Relaxed structures from a DFT study of Ag on As's site in As2Se3 (P21/c)

They can include metastable forms and reference structures, such as a clean host or a free molecule. Learned potentials proposed many of the starting structures, and made any amorphous part.

A periodic cell (AgAs23Se36, charge -2), relaxed in r2SCAN+rVV10 with forces of up to 0.13 eV/Å left:
60
Lattice="0 9.9959 0 0.1042 0 12.0943 12.9675 0 0.0064" pbc="T T T"
As 12.398 6.717 0.133
As 3.752 6.725 0.152
As 8.131 6.707 0.166
Se 4.434 8.799 1.143
Se 8.778 8.799 1.142
Se 0.071 8.787 1.151
Se 6.201 1.938 1.481
Se 2.016 1.986 1.458
Se 10.54 1.995 1.506
Se 2.234 5.931 1.862
Se 6.59 5.908 1.883
Se 10.928 5.899 1.894
As 6.001 8.056 2.829
As 10.343 8.068 2.846
As 1.639 8.104 2.855
As 0.46 2.724 3.235
As 4.79 2.97 3.197
As 9.023 3.041 3.174
Se 0.119 0.594 4.188
Se 4.222 0.873 4.241
Se 8.549 0.877 4.233
Se 0.282 7.016 4.574
Se 4.6 7.056 4.568
Se 8.864 7.213 4.575
Se 2.045 3.765 4.804
Se 10.344 4.035 4.773
Se 6.351 3.786 4.863
Ag 11.732 2.166 5.775
As 7.063 1.741 5.916
As 2.656 1.764 5.918
As 6.016 8.249 6.191
As 1.663 8.275 6.172
As 10.334 8.291 6.19
Se 2.35 6.2 7.189
Se 6.668 6.176 7.213
Se 11.011 6.176 7.173
Se 8.531 2.926 7.486
Se 4.102 3.004 7.509
Se 13.017 3.222 7.792
Se 0.145 9.078 7.896
Se 4.51 9.077 7.922
Se 8.83 9.051 7.951
As 8.246 6.905 8.901
As 12.553 6.926 8.879
As 3.886 6.956 8.892
As 7.077 1.971 9.219
As 2.653 2.062 9.226
As 11.539 2.095 9.206
Se 6.497 4.068 10.254
Se 10.781 4.11 10.336
Se 2.286 4.145 10.385
Se 6.838 7.906 10.629
Se 2.478 7.959 10.616
Se 11.14 7.958 10.596
Se 4.308 1.178 10.852
Se 8.644 1.179 10.881
Se 13.003 1.212 10.959
As 0.707 3.234 12.022
As 4.936 3.181 11.953
As 9.269 3.201 11.996

A periodic cell (AgAs23Se36), relaxed in r2SCAN+rVV10 with forces of up to 0.15 eV/Å left:
60
Lattice="0 9.9959 0 0.1042 0 12.0943 12.9675 0 0.0064" pbc="T T T"
As 12.591 6.748 0.041
As 3.833 6.743 0.122
As 8.288 6.786 0.16
Se 4.544 8.805 1.139
Se 0.054 8.837 1.177
Se 8.961 8.823 1.242
Se 1.874 2.062 1.449
Se 6.081 1.936 1.521
Se 10.422 2.242 1.532
Se 11.114 5.849 1.751
Se 6.714 5.907 1.822
Se 2.283 5.98 1.818
As 10.696 7.998 2.735
As 6.054 7.998 2.835
As 1.699 8.131 2.829
As 8.775 3.163 3.084
As 0.386 2.785 3.278
As 4.684 2.934 3.252
Se 12.917 0.655 4.19
Se 4.128 0.826 4.254
Se 9.044 1.223 4.523
Se 9.188 6.804 4.508
Se 0.371 6.988 4.532
Se 4.649 6.979 4.54
Se 10.007 4.452 4.798
Se 1.961 3.74 4.888
Se 6.303 3.749 4.889
Ag 11.248 2.11 5.773
As 2.595 1.708 5.949
As 7.073 1.756 5.978
As 1.739 8.253 6.134
As 10.592 8.121 6.232
As 6.07 8.153 6.167
Se 11.258 5.999 7.201
Se 6.725 6.107 7.227
Se 2.414 6.192 7.192
Se 4.058 2.936 7.53
Se 12.677 3.138 7.647
Se 8.345 2.929 7.657
Se 0.162 9.041 7.825
Se 8.974 8.955 7.831
Se 4.592 9.067 7.876
As 8.341 6.863 8.87
As 12.744 6.895 8.896
As 3.973 6.955 8.88
As 11.3 2.047 9.231
As 6.872 1.914 9.337
As 2.617 2.006 9.255
Se 2.185 4.135 10.294
Se 6.315 4.053 10.294
Se 10.59 4.127 10.259
Se 11.253 7.924 10.542
Se 6.978 7.92 10.6
Se 2.57 7.999 10.588
Se 4.171 1.155 10.931
Se 8.464 1.167 11.001
Se 12.844 1.264 10.955
As 9.088 3.285 11.941
As 4.792 3.203 12.012
As 0.603 3.299 11.965

A periodic cell (AgAs23Se36, charge +2), relaxed in r2SCAN+rVV10 with forces of up to 0.14 eV/Å left:
60
Lattice="0 9.9959 0 0.1042 0 12.0943 12.9675 0 0.0064" pbc="T T T"
As 9.077 3.246 0.018
As 3.787 6.837 0.129
As 8.056 6.771 0.135
As 12.396 6.808 0.143
Se 8.726 8.83 1.151
Se 0.037 8.876 1.182
Se 4.433 8.885 1.163
Se 2.01 2.165 1.285
Se 6.282 2.094 1.411
Se 10.538 1.973 1.607
Se 2.249 6.016 1.841
Se 10.892 5.932 1.861
Se 6.535 5.96 1.856
As 1.664 8.141 2.821
As 5.977 8.088 2.85
As 10.243 8.029 2.852
As 0.73 3.318 3.012
As 4.832 3.095 3.124
As 9.431 2.793 3.586
Se 12.899 1.244 3.945
Se 4.211 0.965 4.101
Se 8.318 0.771 4.152
Se 8.833 6.914 4.521
Se 4.548 7.08 4.554
Se 0.277 7.157 4.577
Se 6.376 3.833 4.819
Se 2.24 3.984 4.764
Se 11.38 2.526 5.233
As 2.701 1.87 5.795
As 6.917 1.753 5.887
As 10.137 8.184 6.136
As 1.741 8.287 6.15
As 5.985 8.25 6.157
Ag 11.456 0.446 6.774
Se 2.382 6.246 7.205
Se 6.586 6.19 7.217
Se 10.951 6.176 7.156
Se 8.479 2.948 7.379
Se 4.151 2.97 7.458
Se 4.527 9.122 7.918
Se 8.681 9.06 7.879
Se 0.278 9.103 7.991
Se 0.226 3.542 8.135
As 8.14 6.945 8.915
As 3.917 7.015 8.918
As 12.455 6.952 8.88
As 2.869 1.776 9.123
As 7.183 1.986 9.205
As 11.386 2.222 9.293
Se 1.802 3.926 9.887
Se 6.64 4.123 10.188
Se 10.728 4.223 10.477
Se 2.48 8.022 10.612
Se 6.762 7.995 10.627
Se 11.074 7.983 10.595
Se 8.822 1.219 10.843
Se 12.76 1.115 10.929
Se 4.382 1.264 10.88
As 0.425 3.154 11.945
As 5.073 3.357 11.873

A periodic cell (AgAs23Se36, charge -4), relaxed in r2SCAN+rVV10:
60
Lattice="0 9.9959 0 0.1042 0 12.0943 12.9675 0 0.0064" pbc="T T T"
As 7.956 6.746 0.127
As 12.307 6.788 0.127
As 3.622 6.708 0.165
Se 4.269 8.763 1.219
Se 8.629 8.805 1.175
Se 12.924 8.822 1.246
Se 2.161 1.923 1.458
Se 6.334 1.91 1.475
Se 10.61 1.972 1.501
Se 2.07 5.88 1.846
Se 6.443 5.821 1.854
Se 10.817 5.923 1.855
As 5.819 7.931 2.883
As 1.537 8.043 2.901
As 10.187 8.051 2.861
As 4.942 3.034 3.155
As 9.082 3.062 3.16
As 0.657 2.683 3.255
Se 0.243 0.571 4.243
Se 8.589 0.884 4.208
Se 4.552 0.731 4.51
Se 4.436 6.946 4.611
Se 0.185 6.975 4.636
Se 8.72 7.17 4.586
Se 10.453 4.047 4.733
Se 2.279 3.648 4.797
Se 6.488 3.834 4.758
Ag 11.818 2.159 5.759
As 7.11 1.717 5.918
As 2.88 1.628 5.97
As 1.639 8.216 6.198
As 5.814 8.339 6.158
As 10.13 8.362 6.194
Se 10.828 6.249 7.2
Se 2.24 6.129 7.272
Se 6.396 6.091 7.33
Se 8.678 2.977 7.411
Se 4.234 3.017 7.528
Se 0.145 3.221 7.744
Se 8.507 9.097 7.795
Se 0.089 9.102 7.871
Se 4.327 9.078 7.864
As 7.982 6.832 8.88
As 3.834 6.872 8.922
As 12.408 6.985 8.866
As 7.233 2.068 9.143
As 11.64 2.12 9.182
As 2.824 2.08 9.259
Se 6.629 4.139 10.239
Se 10.921 4.119 10.379
Se 2.355 4.155 10.403
Se 2.388 7.934 10.624
Se 6.66 7.931 10.629
Se 11.029 8.02 10.601
Se 4.456 1.178 10.842
Se 8.764 1.185 10.81
Se 0.148 1.18 10.913
As 0.821 3.166 12.046
As 5.113 3.163 12.004
As 9.354 3.178 11.986

A periodic cell (AgAs23Se36, charge -1, atomic moments summing to 0.7 μB), relaxed in r2SCAN+rVV10 with forces of up to 0.15 eV/Å left:
60
Lattice="0 9.9959 0 0.1042 0 12.0943 12.9675 0 0.0064" pbc="T T T"
As 3.764 6.743 0.121
As 8.116 6.714 0.139
As 12.399 6.736 0.087
Se 0.066 8.793 1.12
Se 4.454 8.792 1.149
Se 8.754 8.78 1.165
Se 1.989 1.999 1.416
Se 6.221 1.924 1.493
Se 10.545 1.987 1.535
Se 2.23 5.939 1.827
Se 10.923 5.891 1.836
Se 6.588 5.877 1.853
As 6.002 8.004 2.834
As 10.34 8.014 2.831
As 1.639 8.085 2.816
As 0.472 2.831 3.146
As 4.807 2.967 3.199
As 9.182 2.983 3.304
Se 12.88 0.697 4.022
Se 4.198 0.873 4.23
Se 8.574 0.843 4.28
Se 0.269 7.033 4.542
Se 4.579 7.005 4.55
Se 8.925 7.032 4.562
Se 2.028 3.773 4.802
Se 6.367 3.758 4.871
Se 10.625 3.839 4.923
As 7.05 1.714 5.936
As 2.678 1.779 5.922
Ag 12.168 2.035 6.015
As 1.641 8.311 6.129
As 6.009 8.195 6.157
As 10.312 8.274 6.157
Se 6.66 6.143 7.208
Se 2.304 6.243 7.169
Se 11.026 6.201 7.173
Se 8.498 2.903 7.52
Se 4.117 3.006 7.5
Se 0.115 9.158 7.837
Se 12.85 3.482 7.929
Se 8.789 9.041 7.9
Se 4.52 9.076 7.878
As 8.237 6.904 8.883
As 3.873 6.972 8.86
As 12.553 7.013 8.866
As 7.071 1.931 9.247
As 2.721 2.035 9.25
As 11.399 2.21 9.28
Se 6.487 4.037 10.26
Se 2.312 4.146 10.341
Se 10.652 4.184 10.436
Se 6.823 7.908 10.602
Se 2.49 7.985 10.595
Se 11.125 8.004 10.585
Se 4.3 1.148 10.876
Se 8.641 1.154 10.921
Se 12.942 1.273 10.923
As 4.954 3.174 11.97
As 0.708 3.28 11.975
As 9.18 3.181 12.075

A periodic cell (AgAs23Se36, charge +1, atomic moments summing to 0.7 μB), relaxed in r2SCAN+rVV10 with forces of up to 0.17 eV/Å left:
60
Lattice="0 9.9959 0 0.1042 0 12.0943 12.9675 0 0.0064" pbc="T T T"
As 3.84 6.75 0.122
As 12.596 6.775 0.066
As 8.267 6.785 0.155
Se 4.539 8.805 1.147
Se 0.104 8.85 1.203
Se 8.935 8.819 1.248
Se 6.11 1.947 1.519
Se 1.832 2.049 1.488
Se 10.424 2.249 1.527
Se 11.11 5.846 1.746
Se 2.3 5.944 1.824
Se 6.691 5.901 1.815
As 10.662 7.982 2.727
As 6.049 7.991 2.84
As 1.75 8.072 2.831
As 8.767 3.214 3.056
As 4.7 2.942 3.242
As 0.389 2.917 3.289
Se 4.138 0.837 4.246
Se 12.81 0.804 4.218
Se 8.985 1.226 4.469
Se 9.171 6.788 4.517
Se 0.379 6.994 4.54
Se 4.647 6.965 4.546
Se 10.034 4.497 4.752
Se 1.989 3.772 4.907
Se 6.311 3.761 4.891
Ag 11.088 2.038 5.834
As 2.62 1.719 5.95
As 7.047 1.754 5.969
As 1.766 8.233 6.144
As 6.066 8.163 6.158
As 10.608 8.121 6.251
Se 11.242 6.019 7.228
Se 6.723 6.126 7.231
Se 2.415 6.186 7.216
Se 4.068 2.933 7.538
Se 8.358 2.928 7.626
Se 12.678 2.989 7.575
Se 0.165 9.039 7.818
Se 8.978 8.963 7.83
Se 4.588 9.063 7.874
As 8.335 6.872 8.877
As 12.74 6.918 8.92
As 3.977 6.965 8.899
As 11.311 1.958 9.242
As 6.896 1.911 9.328
As 2.64 1.973 9.264
Se 10.654 4.08 10.194
Se 2.13 4.105 10.266
Se 6.343 4.059 10.274
Se 6.971 7.94 10.599
Se 11.249 7.932 10.57
Se 2.572 8.012 10.602
Se 4.199 1.171 10.951
Se 8.492 1.168 10.991
Se 12.855 1.212 10.968
As 9.133 3.29 11.901
As 4.841 3.224 12.008
As 0.57 3.276 11.954

A periodic cell (AgAs23Se36, charge -2), relaxed in r2SCAN+rVV10 with forces of up to 0.12 eV/Å left:
60
Lattice="0 9.9959 0 0.1042 0 12.0943 12.9675 0 0.0064" pbc="T T T"
As 12.275 6.71 0.122
As 3.721 6.7 0.178
As 8.097 6.814 0.153
Se 0.049 8.815 1.219
Se 4.349 8.776 1.196
Se 8.706 8.894 1.174
Se 6.279 1.98 1.396
Se 2.122 1.984 1.491
Se 10.626 2.009 1.525
Se 2.18 5.868 1.857
Se 6.585 5.941 1.866
Se 10.764 6 1.893
As 1.55 7.996 2.873
As 5.938 8.041 2.862
As 10.29 8.152 2.868
As 0.69 2.977 3.142
As 4.798 2.962 3.142
As 9.16 2.998 3.186
Se 0.043 0.884 4.134
Se 4.316 0.863 4.223
Se 8.528 0.89 4.197
Se 0.182 6.957 4.62
Se 4.567 7.003 4.597
Se 8.87 7.08 4.576
Se 2.298 3.819 4.774
Se 6.373 3.822 4.813
Se 10.721 3.772 4.834
As 2.736 1.783 5.927
As 7.005 1.786 5.872
As 11.515 1.764 5.928
As 1.586 8.177 6.209
As 5.954 8.209 6.218
As 10.288 8.241 6.197
Se 12.899 3 7.342
Se 2.234 6.123 7.27
Se 6.665 6.17 7.258
Se 10.877 6.178 7.27
Se 8.496 2.964 7.433
Se 4.146 2.938 7.542
Se 4.417 9.015 7.926
Se 0.089 9.08 7.907
Se 8.755 9.101 7.901
As 3.821 6.884 8.921
As 8.204 6.992 8.947
As 12.427 6.981 8.949
As 7.236 1.966 9.236
Ag 11.378 2.07 9.206
As 2.643 1.929 9.252
Se 2.158 4.06 10.231
Se 6.576 4.039 10.255
Se 9.167 1.377 10.622
Se 2.443 7.918 10.646
Se 6.768 8.009 10.642
Se 11.079 8.089 10.649
Se 11.086 4.445 10.666
Se 0.171 1.044 10.922
Se 4.314 1.155 10.86
As 0.628 3.061 11.937
As 4.968 3.191 11.91
As 9.463 3.376 11.992

A periodic cell (AgAs23Se36), relaxed in r2SCAN+rVV10:
60
Lattice="0 9.9959 0 0.1042 0 12.0943 12.9675 0 0.0064" pbc="T T T"
As 0.832 3.601 0.079
As 3.84 6.818 0.133
As 12.484 6.784 0.143
As 8.162 6.736 0.16
Se 0.104 8.899 1.101
Se 8.808 8.801 1.181
Se 4.53 8.868 1.167
Se 2.055 2.027 1.45
Se 6.25 2.03 1.511
Se 10.482 2.012 1.567
Se 6.612 5.913 1.858
Se 10.994 5.929 1.877
Se 2.344 6.042 1.887
As 1.682 8.182 2.807
As 6.055 8.04 2.857
As 10.372 8.036 2.868
As 0.561 2.993 3.157
As 4.772 3.034 3.209
As 9.055 3.026 3.273
Se 12.981 0.84 4.032
Se 4.21 0.91 4.211
Se 8.397 0.881 4.183
Se 0.336 7.088 4.536
Se 8.984 6.959 4.569
Se 4.609 7.059 4.564
Se 10.714 3.679 4.883
Se 2.067 3.815 4.858
Se 6.314 3.813 4.903
As 11.396 1.561 5.808
As 2.63 1.747 5.91
As 6.93 1.728 5.905
As 10.429 8.096 6.188
As 6.038 8.234 6.178
As 1.691 8.276 6.206
Se 11.081 6.045 7.241
Se 2.384 6.206 7.2
Se 6.677 6.18 7.231
Se 12.684 2.507 7.512
Se 4.065 2.93 7.526
Se 8.396 2.941 7.506
Se 0.139 9.035 7.935
Se 8.897 9.01 7.874
Se 4.546 9.106 7.898
Ag 10.549 1.542 8.705
As 8.262 6.908 8.91
As 12.616 6.886 8.914
As 3.938 6.99 8.888
As 2.697 2.032 9.321
As 7.01 1.97 9.26
Se 6.494 4.089 10.248
Se 2.349 4.21 10.284
Se 11.074 3.88 10.543
Se 6.879 7.943 10.625
Se 11.171 7.913 10.603
Se 2.531 8.012 10.606
Se 8.768 1.185 10.79
Se 4.327 1.225 10.931
Se 12.51 2.048 10.967
As 4.981 3.266 11.994
As 9.249 3.197 12.056

A periodic cell (AgAs23Se36, charge +2), relaxed in r2SCAN+rVV10 with forces of up to 0.17 eV/Å left:
60
Lattice="0 9.9959 0 0.1042 0 12.0943 12.9675 0 0.0064" pbc="T T T"
As 12.545 6.704 0.245
As 3.811 6.797 0.171
As 8.111 6.753 0.18
Se 0.127 8.841 1.125
Se 4.455 8.846 1.216
Se 8.816 8.778 1.223
Se 1.657 2.02 1.272
Se 10.604 2.037 1.446
Se 6.285 2.109 1.51
Se 6.581 5.934 1.899
Se 10.967 5.871 1.906
Se 2.275 5.969 1.905
As 0.041 2.86 2.94
As 10.389 7.996 2.888
As 1.701 8.105 2.86
As 6.029 8.062 2.886
As 9.089 3.006 3.254
As 4.946 3.13 3.259
Se 12.676 0.77 4.059
Se 4.332 0.966 4.124
Se 8.646 0.861 4.261
Se 0.322 7.042 4.593
Se 8.973 7.024 4.627
Se 4.614 7.063 4.612
Se 6.574 3.831 4.915
Se 10.696 3.811 4.862
Se 1.738 3.605 4.98
As 2.851 1.586 5.902
As 11.516 1.799 5.914
As 7.132 1.738 5.969
As 10.438 8.194 6.202
As 1.713 8.266 6.205
As 6.013 8.29 6.207
Se 0.348 3.212 6.885
Se 2.409 6.216 7.217
Se 11.075 6.147 7.251
Se 6.708 6.25 7.251
Se 4.181 2.912 7.482
Se 8.553 2.92 7.59
Se 4.515 9.127 7.942
Se 8.915 9.101 7.923
Se 0.198 9.079 7.977
As 12.677 6.895 8.902
As 3.934 7.005 8.93
As 8.254 6.989 8.939
As 2.805 2.014 9.303
As 7.046 1.999 9.258
Ag 10.704 0.179 9.942
Se 12.273 2.291 9.991
Se 6.488 4.134 10.236
Se 10.794 4.079 10.216
Se 2.314 4.19 10.251
Se 2.508 8.005 10.649
Se 11.141 7.691 10.652
Se 6.864 8.018 10.657
Se 4.347 1.225 10.981
Se 8.528 1.246 11.06
As 0.62 3.484 11.804
As 4.985 3.312 11.984
As 9.285 3.333 11.985

A periodic cell (AgAs23Se36, charge +1, atomic moments summing to 0.5 μB), relaxed in r2SCAN+rVV10 with forces of up to 0.12 eV/Å left:
60
Lattice="0 9.9959 0 0.1042 0 12.0943 12.9675 0 0.0064" pbc="T T T"
As 0.646 3.397 0.027
As 8.145 6.743 0.143
As 3.815 6.827 0.141
As 12.604 6.77 0.192
Se 0.15 8.923 1.1
Se 8.831 8.785 1.174
Se 4.518 8.865 1.181
Se 10.6 2.007 1.459
Se 6.246 2.081 1.547
Se 1.964 2.069 1.552
Se 6.614 5.924 1.855
Se 11.057 5.923 1.866
Se 2.269 6.074 1.878
As 10.416 8.03 2.835
As 1.721 8.217 2.839
As 6.048 8.042 2.861
As 0.435 2.979 3.236
As 9.164 2.997 3.212
As 4.86 3.103 3.269
Se 12.809 0.849 4.216
Se 8.592 0.881 4.23
Se 4.256 0.972 4.236
Se 0.357 7.087 4.549
Se 4.61 7.024 4.557
Se 9.018 6.989 4.552
Se 6.477 3.828 4.912
Se 10.7 3.778 4.911
Se 1.919 3.768 4.994
As 2.735 1.714 5.967
As 11.353 1.718 5.964
As 7.093 1.766 5.954
As 10.455 8.147 6.138
As 6.016 8.239 6.155
As 1.757 8.261 6.185
Se 11.078 6.125 7.238
Se 2.421 6.202 7.214
Se 6.675 6.185 7.213
Se 12.901 2.956 7.441
Se 4.11 2.964 7.573
Se 8.497 2.954 7.591
Se 8.798 9.028 7.763
Se 0.217 9.067 7.923
Se 4.548 9.107 7.897
As 8.237 6.935 8.88
As 12.673 6.912 8.89
As 3.956 6.998 8.911
As 7.002 2.017 9.258
As 2.74 2.009 9.359
Ag 10.433 0.181 9.499
Se 12.142 2.137 9.567
Se 10.869 4.041 10.232
Se 6.471 4.135 10.271
Se 2.221 4.147 10.377
Se 11.178 7.806 10.607
Se 2.541 8.047 10.607
Se 6.882 7.989 10.611
Se 4.331 1.227 10.993
Se 8.495 1.213 11.019
As 4.969 3.298 12.012
As 9.36 3.256 11.95

A periodic cell (AgAs23Se36, charge +1, atomic moments summing to 0.7 μB), relaxed in r2SCAN+rVV10 with forces of up to 0.16 eV/Å left:
60
Lattice="0 9.9959 0 0.1042 0 12.0943 12.9675 0 0.0064" pbc="T T T"
As 0.739 3.567 0.044
As 3.891 6.844 0.134
As 12.514 6.757 0.131
As 8.2 6.768 0.175
Se 0.143 8.865 1.07
Se 8.881 8.829 1.19
Se 4.562 8.899 1.166
Se 2.037 2.095 1.471
Se 6.21 2.15 1.518
Se 10.427 2.084 1.562
Se 11.039 5.927 1.889
Se 2.373 6.031 1.859
Se 6.66 5.965 1.886
As 1.736 8.166 2.778
As 10.449 8.047 2.858
As 6.094 8.1 2.859
As 0.509 3.014 3.173
As 4.742 3.133 3.222
As 9.044 3.093 3.302
Se 0.048 0.784 3.894
Se 8.282 0.956 4.122
Se 4.195 0.985 4.186
Se 0.389 7.09 4.533
Se 9.054 6.965 4.567
Se 4.656 7.12 4.572
Se 6.271 3.89 4.931
Se 10.747 3.535 4.987
Se 1.935 3.819 4.951
As 11.271 1.258 5.525
As 2.675 1.762 5.927
As 6.864 1.785 5.907
As 10.499 8.039 6.198
As 1.782 8.287 6.154
As 6.084 8.286 6.189
Se 2.461 6.246 7.2
Se 6.709 6.213 7.227
Se 11.13 5.996 7.291
Se 12.506 1.798 7.477
Se 8.358 2.943 7.528
Se 4.069 3.007 7.536
Se 8.94 8.97 7.841
Se 4.588 9.155 7.908
Se 0.282 9.013 7.982
Ag 10.26 1.316 8.715
As 8.28 6.898 8.929
As 4.007 7.037 8.901
As 12.623 6.849 8.965
As 6.905 2.028 9.285
As 2.703 2.073 9.322
Se 6.424 4.168 10.242
Se 2.251 4.24 10.267
Se 11.049 3.759 10.408
Se 11.188 7.917 10.61
Se 2.578 8.034 10.612
Se 6.924 7.981 10.63
Se 8.572 1.214 10.913
Se 4.289 1.282 10.967
Se 12.475 1.966 10.951
As 9.227 3.269 12.014
As 4.92 3.357 11.994

A periodic cell (AgAs23Se36), relaxed in r2SCAN+rVV10 with forces of up to 0.14 eV/Å left:
60
Lattice="0 9.9959 0 0.1042 0 12.0943 12.9675 0 0.0064" pbc="T T T"
As 3.76 6.779 0.13
As 8.085 6.801 0.134
As 12.322 6.771 0.15
Se 4.42 8.831 1.163
Se 8.739 8.845 1.185
Se 12.968 8.771 1.278
Se 6.306 2.061 1.411
Se 2.056 1.657 1.509
Se 10.557 1.945 1.604
Se 6.563 5.934 1.843
Se 2.286 5.927 1.863
Se 10.811 5.911 1.87
As 5.974 8.048 2.845
As 1.631 8.019 2.883
As 10.271 8.028 2.893
As 0.506 2.777 3.086
As 4.876 3.029 3.17
As 9.133 2.997 3.288
Se 12.886 0.71 4.14
Se 4.318 0.908 4.183
Se 8.472 0.874 4.239
Se 0.251 6.964 4.591
Se 4.564 7.038 4.567
Se 8.864 6.965 4.592
Se 2.075 3.711 4.683
Se 10.773 3.677 4.909
Se 6.384 3.847 4.87
As 2.689 1.717 5.861
As 6.984 1.774 5.923
As 11.452 1.599 5.962
As 1.616 8.238 6.182
As 10.308 8.153 6.183
As 5.953 8.257 6.181
Se 2.279 6.181 7.203
Se 6.61 6.217 7.25
Se 10.951 6.117 7.28
Se 12.9 2.737 7.429
Se 4.061 2.934 7.489
Se 8.463 3.017 7.474
Se 0.099 9.073 7.916
Se 4.424 9.09 7.891
Se 8.803 9.078 7.878
Ag 10.94 2.091 8.918
As 3.835 6.971 8.888
As 8.178 6.998 8.923
As 12.502 6.964 8.934
As 2.652 2 9.274
As 7.165 2.017 9.266
Se 2.116 4.24 10.055
Se 6.612 4.119 10.278
Se 11.327 4.19 10.649
Se 2.443 7.996 10.623
Se 6.791 8.037 10.631
Se 11.124 8.065 10.639
Se 9.071 1.317 10.681
Se 4.354 1.261 10.854
Se 0.649 1.42 11.802
As 0.491 3.803 11.806
As 5.002 3.283 11.927
As 9.517 3.265 12.064

A periodic cell (AgAs23Se36, charge -2), relaxed in r2SCAN+rVV10 with forces of up to 0.11 eV/Å left:
60
Lattice="0 9.9959 0 0.1042 0 12.0943 12.9675 0 0.0064" pbc="T T T"
As 12.222 6.726 0.113
As 3.666 6.702 0.171
As 8.06 6.826 0.152
Se 4.29 8.771 1.2
Se 12.959 8.819 1.237
Se 8.654 8.906 1.178
Se 6.302 1.967 1.399
Se 2.129 1.981 1.486
Se 10.652 2.01 1.506
Se 2.108 5.878 1.843
Se 6.535 5.947 1.853
Se 10.715 6.001 1.879
As 1.502 8.003 2.88
As 5.885 8.043 2.861
As 10.234 8.147 2.865
As 0.705 2.991 3.136
As 4.837 2.967 3.137
As 9.199 3.001 3.172
Se 0.072 0.909 4.155
Se 4.336 0.875 4.222
Se 8.559 0.902 4.198
Se 0.131 6.957 4.62
Se 4.523 6.993 4.596
Se 8.826 7.085 4.582
Se 2.327 3.83 4.756
Se 6.42 3.828 4.79
Se 10.748 3.793 4.828
As 2.769 1.81 5.926
As 7.05 1.802 5.879
As 11.539 1.801 5.949
As 1.542 8.178 6.204
As 5.909 8.21 6.211
As 10.243 8.246 6.201
Se 12.936 3.04 7.346
Se 2.181 6.127 7.276
Se 6.607 6.17 7.261
Se 10.823 6.182 7.274
Se 8.543 2.992 7.431
Se 4.184 2.97 7.532
Se 4.369 9.025 7.913
Se 8.703 9.117 7.893
Se 13.014 9.089 7.907
As 3.774 6.897 8.917
As 8.157 7.005 8.937
As 12.371 7 8.948
As 2.697 1.954 9.24
As 7.262 1.992 9.219
Ag 11.413 2.111 9.219
Se 2.212 4.077 10.238
Se 6.608 4.061 10.257
Se 9.168 1.375 10.621
Se 11.052 4.458 10.643
Se 2.397 7.931 10.644
Se 6.725 8.012 10.642
Se 11.037 8.126 10.648
Se 4.359 1.158 10.841
Se 0.215 1.038 10.886
As 0.667 3.043 11.926
As 5.003 3.187 11.906
As 9.46 3.374 11.988

A periodic cell (AgAs23Se36), relaxed in r2SCAN+rVV10:
60
Lattice="0 9.9959 0 0.1042 0 12.0943 12.9675 0 0.0064" pbc="T T T"
As 3.794 6.828 0.146
As 8.031 6.754 0.199
As 12.53 6.683 0.255
Se 0.056 8.867 1.069
Se 8.775 8.81 1.184
Se 4.36 8.918 1.167
Se 1.965 1.985 1.322
Se 6.418 2.105 1.43
Se 10.556 2.089 1.443
Se 2.267 6.042 1.896
Se 6.491 6.037 1.917
Se 10.964 5.916 1.954
As 1.652 8.204 2.817
As 10.339 8.063 2.87
As 5.922 8.219 2.873
As 0.554 3.019 3.072
As 4.873 2.936 3.2
As 9.214 3.082 3.257
Se 12.985 0.86 3.993
Se 4.392 0.861 4.205
Se 8.578 0.942 4.167
Se 2.195 3.867 4.627
Se 8.926 7.048 4.593
Se 0.286 7.132 4.557
Se 4.544 7.163 4.587
Se 10.911 3.723 4.842
Se 6.435 3.851 4.844
As 11.558 1.624 5.858
As 7.074 1.802 5.884
As 2.365 1.881 5.936
As 10.402 8.159 6.201
As 1.641 8.32 6.227
As 5.949 8.356 6.197
Se 11.006 6.064 7.213
Se 2.333 6.219 7.169
Se 6.628 6.27 7.19
Se 0.201 2.557 7.312
Se 3.958 2.933 7.491
Se 8.595 2.972 7.469
Se 4.434 9.131 7.937
Se 8.888 9.074 7.915
Se 0.08 8.997 8.029
As 12.629 6.757 8.856
As 3.878 6.983 8.886
As 8.177 6.967 8.898
As 7.112 2.063 9.133
As 2.744 2.031 9.381
Ag 10.725 0.04 10.154
Se 6.557 4.173 10.158
Se 10.974 3.887 10.297
Se 2.284 4.202 10.33
Se 12.415 2.066 10.529
Se 11.087 7.525 10.627
Se 2.459 7.986 10.609
Se 6.808 8.003 10.633
Se 4.468 1.287 10.894
Se 8.544 1.26 10.954
As 5.115 3.324 11.963
As 9.268 3.317 11.989
As 0.764 3.473 12.066
